Computed values

formula  symmetry  case  functional  remark  calculated E_gap [eV]  experiment
Ge3PO4F3  R3  -  HSE06  -  5.5  -
cubic TaRh  Pm-3m  -  LAK  -  0.0  TaRh (phase not stated): band gap = 0 eV (a metal, no gap)
rhombohedral TiSi4C5  R3m  -1% [1-100] uniaxial strain  GFN1-xTB (tight binding)  -  0.5  -
orthorhombic BaAu2VSe4  I222  non-spin-polarized  HSE06  -  0.0  -
SrGaP2O8  C2/m  -  LDA  -  0.0  -
tetragonal Ge7Si  P-4m2  -  B3LYP  doubtful: the k-mesh, or the interpolation on it, may be too coarse  1.3  -
tetragonal Pb2CdBi2  I4/mmm  -  PBEsol  -  0.0  -
LaNiO3  R-3c  +3% biaxial strain in the (0001) plane  PBEsol+DMFT  -  0.0  unstrained LaNiO3 (R-3c): band gap = 0 eV (a metal, no gap)